Computed values

Crystal; Space group; Theory; Volume per atom [A^3/atom]; experimental value
RaAuBi; I41md; r²SCAN+rVV10; 34; -
zinc-blende BP; F-43m; r²SCAN; 12; volume = 11.68 Å³/atom (diffraction)
Cs3BN2; I4/mmm; r²SCAN+rVV10; 26; -
Au3Zr4Na2; I4/mmm; r²SCAN+rVV10; 23; -
NbAg3S4; P-43m; r²SCAN; 28; -
InYBaTe4; Pnma; r²SCAN+rVV10; 34; -
iron diantimonide; Pnnm; r²SCAN; 21; volume = 20.32 Å³/atom (diffraction)
TaLaBa2O6; C2/m; r²SCAN; 16; -
monoclinic rubidium molybdate; -; r²SCAN; 20; volume = 20.24 Å³/atom (diffraction)
Rb2Ti2O5; C2/m; r²SCAN; 17; -
Ca2NiMnO6; R3; r²SCAN+U; 11; -
NiSi3As; P-3m1; r²SCAN; 18; -
AgCsBr2; P-4m2; r²SCAN+rVV10; 34; AgCsBr2 (Cmcm): volume = 33.86 Å³/atom (diffraction)
Th2Pd; I4/mcm; GGA-PBE; 27; volume = 26.55 Å³/atom (diffraction)
Be2CaP2; P-3m1; r²SCAN; 16; -
MgCaF4; C2/c; r²SCAN; 12; -